NiAs-type MgTe, [1-100] axis strained uniaxially by +1% by SCAN0 -> volume 25.9 Å³ per atom [measured: unstrained MgTe (P63mc): volume = 33.00 Å³/atom (diffraction)]
Ru5CoPd3Pt (Pmm2), on the lattice of Fe5CoPd3Pt by r2SCAN -> density of states within about 0.2 eV of the Fermi level 1.132 states/eV per atom, spin polarisation near the Fermi level 0.06 %, largest spin moment on one atom 1.873 μB
PtInSi (P4/nmm), +1.5% uniaxial strain along [110] by MACE-MPA-0 (machine-learned potential) -> volume 19.2 Å³ per atom
monoclinic NiPd2Fe (P2/m), pressure: 12 GPa by r2SCAN+SOC -> calculated band gap 0.00 eV
tetragonal ReLiO4 (I41cd) by PBE0 -> volume 15.2 Å³ per atom [measured: ReLiO4 (P-1): volume = 14.47 Å³/atom (diffraction)]
trigonal TaMoTiSe6 (P3m1) by HSE06 (remark: doubtful: it includes the strain energy of another functional's geometry) -> energy of formation -0.85 eV per atom
Pb4Cd2Te5Se (C2/m), -1% biaxial strain in the (001) plane by r2SCAN -> volume 31.5 Å³ per atom
BaSr2AlO4F (I4/mcm), -2.4% biaxial strain in the (110) plane by r2SCAN -> mean electron mass 1.11 electron masses
rhombohedral Al2Zn3S5Se (R3), +3% equibiaxial strain in (0001) by PBEsol -> volume 21.7 Å³ per atom
rhombohedral Sn6AuAg2Ni3Pd3 (R3), +2% (10-10) biaxial strain, out-of-plane dimension fixed by r2SCAN+SOC -> calculated band gap 0.00 eV
tetragonal Ni4Pt4RuFe (P4mm), +1.5% (110) biaxial strain, out-of-plane dimension fixed by HSE06 (remark: doubtful) -> energy relative to the unstrained cell -5.191 meV/atom, mean in-plane stress, positive in tension 4.166 GPa
triclinic Ge3AsO4F3 (P1) by PBEsol -> lattice constant a 4.663 Å, lattice constant b 6.876 Å, lattice constant c 7.044 Å, density 3.574 g/cm³, mean distance to the nearest neighbour 1.814 Å
tetragonal Zn3Cr (I4/mmm) by HISS -> calculated band gap 0.00 eV
CaTiH6 (R-3m) by r2SCAN -> energy of formation -0.09 eV per atom
monoclinic Cd5Mg2STe6 (Cm), [010] axis strained uniaxially by -2% by PBEsol -> calculated band gap 0.82 eV
triclinic C14H12Cl6Si2 (P-1), +0.5% equibiaxial strain in (001) by B3LYP -> calculated smallest direct gap 5.629 eV
Ge2H12B2N2 (P21/c), at 4 GPa by GW (G0W0@PBEsol) -> calculated band gap 5.25 eV
orthorhombic B4NP2Sb (Pmm2) by r2SCAN -> density 4.320 g/cm³, mean distance to the nearest neighbour 1.916 Å, lattice constant a 3.188 Å, lattice constant b 3.200 Å, lattice constant c 9.078 Å, mean distance from the B site to its first shell of neighbours 1.938 Å
triclinic C18H22Al2O4Se2 (P-1), pressure: 2 GPa by r2SCAN+D3(BJ) -> volume 9.4 Å³ per atom [measured: C18H22Al2O4Se2 (P-1) at ambient pressure: volume = 11.39 Å³/atom (163 K, diffraction)]
black orthorhombic PbCsI3, +0.75% equibiaxial strain in (001) by HSE06 -> lattice constant a 10.90 Å, lattice constant b 4.897 Å, lattice constant c 17.97 Å, density 4.994 g/cm³, mean distance to the nearest neighbour 3.345 Å, shortest distance from Cs to its first shell of neighbours 3.978 Å [measured: PbCsI3 (Pnma): a = 10.455, b = 4.801, c = 17.773 Å (powder X-ray diffraction, on the paper's own axes)]
orthorhombic CoW5Ta6 (Immm) by r2SCAN+rVV10 -> volume 16.3 Å³ per atom
rhombohedral Al4Rh2Mn (R-3m) by mBEEF (remark: doubtful: it includes the strain energy of another functional's geometry) -> energy of formation -0.87 eV per atom
trigonal SnPdV6 (P3) by r2SCAN -> density of states within about 0.4 eV of the Fermi level 1.164 states/eV per atom
orthorhombic VBa2O3H (Immm) by BEEF-vdW -> volume 15.3 Å³ per atom
orthorhombic Cd2KF5 (Immm) by PET-MAD-S 1.6 (machine-learned potential) -> energy of formation -2.63 eV per atom
orthorhombic MoV2O8 (Cmm2) by mBJ -> calculated band gap 1.75 eV
tetragonal Y2Sr2O5 (P4/mmm) by HSE06 (remark: doubtful: it includes the strain energy of another functional's geometry) -> energy of formation -3.13 eV per atom
rhombohedral Bi2SrO4 (R-3m) by rev-vdW-DF2 -> calculated band gap 2.38 eV
tetragonal SrBaCs2Te2F2 (P4mm) by PET-OMAD-S (machine-learned potential) -> volume 31.5 Å³ per atom
orthorhombic GaCd2AgS4 (Pmn21), [001] axis strained uniaxially by -1.2% by r2SCAN -> hole mass (harmonic mean over directions) 0.524 m_e, energy relative to the unstrained cell 0.877 meV/atom, uniaxial stress, positive in tension -0.883 GPa
orthorhombic AgC2N3 (Pnma), pressure: 2 GPa by HSE06 -> calculated smallest direct gap 5.204 eV
tetragonal AlPb4Ca5 (P4/mmm) by HSE06 -> volume 29.2 Å³ per atom